First-principles data

At the HSE06+D3(BJ) level, Pt2ZrSe5Te in Cm shows a computed smallest direct gap of 0.658 eV and a harmonic average of the effective mass of holes over crystal directions of 0.503 m_e.
According to r²SCAN, Sr6S5Te in C2/m (in the Ba6S5Te lattice) has a lowest ω_opt(Γ) (< 0 if imaginary) of 48.79 1/cm.
According to LDA, Cd2Fe3Si in R-3m (+1.6% biaxial strain in the (0001) plane) (remark: doubtful) has an E_strain of 5.613 meV/atom.
At the PBEsol+D3(BJ) level, Ga2Al3PBi4 in R3m shows an electronic density of states near the Fermi level (within about 0.2 eV) of 0.073 states/eV per atom.
At the AM05 level, C5Sn3 in R3m shows a volume of 14.0 Å^3/atom.
According to GGA-PBEsol, Cd3HgZnSTe4 in Cm has a frequency of the highest optical mode at Γ in the computed cell of 288.4 1/cm and an excess enthalpy over a mechanical mixture of Cm Cd4ZnSTe4 and Cm Hg4ZnSTe4 of 12.28 meV/atom.
In experiments on unstrained GeSe2 (amorphous), the optical gap is 2.24 eV (298 K, approximate). According to r²SCAN+D3(BJ), germanium diselenide in C222 (in the SiSe2 lattice) has a computed E_gap of 0.22 eV.
At the LDA level, CaCsSbBr6 in P312 shows a volume of 37.6 Å^3/atom.
At the r²SCAN level, SiGeC2 in Ama2 shows an average nearest-neighbor distance for germanium atoms of 2.069 angstrom.
According to r²SCAN+D3(BJ), H2AlCl5 in P1 (remark: without LO-TO splitting) has a highest-frequency Γ mode without LO–TO splitting of 2805 1/cm.
According to MACE-MPA-0 (machine-learned potential), AlAgZr in I4mm has a lowest ω_opt(Γ) (< 0 if imaginary) of 110.4 1/cm.
In experiments on unstrained CdSnP2 (I-42d), the band gap is 1.2 eV. At the HISS level, chalcopyrite cadmium tin phosphide in I-42d (shear strain of +3% between the [110] and [001] directions) shows a computed E_gap of 1.59 eV.
According to HSE, Zn7Pd in Fm-3m has a heat of formation of -0.20 eV per atom.
At the mTASK level, Mg2CdRbCsO4 in Cm (remark: doubtful) shows a harmonic average of the effective mass of holes over crystal directions of 2.360 m_e.
Experimentally, unstrained MnNi (Pm-3m) has a volume of 13.23 Å³/atom (diffraction). According to MEAM (force field), B2 MnNi in Pm-3m (uniaxial strain ε = +1.5% along [111]) has a volume of 11.8 Å^3/atom.
According to HSE06+D3(BJ), NbTi2Te2 in I4/mmm has a volume of 19.7 Å^3/atom.
According to HSE, GaB2As3 in P3m1 has a computed smallest direct gap of 1.237 eV.
According to HSE, VTa2C in P6_3/mmc has a heat of formation of -0.28 eV per atom.
According to r²SCAN, B7NP6 in I-4m2 (-1.2% uniaxial strain along [001]) has an E_strain of 1.805 meV/atom and a uniaxial normal stress (compression negative) of -4.287 GPa.
According to r²SCAN+SOC, Ta2Hf in P6/mmm has a volume of 19.7 Å^3/atom.
At the rev-vdW-DF2 level, SnScTe3 in P-31m shows a computed E_gap of 0.15 eV.
At the PET-OMat-S (machine-learned potential) level, Cr2NbC2N in Amm2 (in the NbW2C2N lattice) shows a lowest ω_opt(Γ) (< 0 if imaginary) of 158.0 1/cm.
At the GGA-PBEsol level, lithium auride in P4/nmm (superlattice with 2/2 periodicity) shows an electronic density of states near the Fermi level (within about 0.4 eV) of 0.207 states/eV per atom.
According to GGA-PBEsol, ordered MgBe2S1.5Se1.5 in P3m1 has an average electron effective mass of 0.65 m_e.